Simulation summary

Compound	Space group	Method	V/N [Å3/atom]	experiment
CoCuAl2	Cmme	HSE	12.1	-
Ni3In	I4/mmm	OFR2	12.5	-
KSrP	P4/nmm	r²SCAN	36.0	-
oxygen difluoride	P42/mnm	vdW-DF3-opt2	13.0	-
Sr2AsCl	R-3m	HSE	31.6	-
Sc4IrAg2Zn	R-3m	r²SCAN	18.7	-
As4SeS	P-3m1	optPBE-vdW	22.6	-
scandium(III) nitride	P42/mnm	GGA-PBEsol	14.5	ScN (Fm-3m): volume 10.94 Å³/atom (diffraction)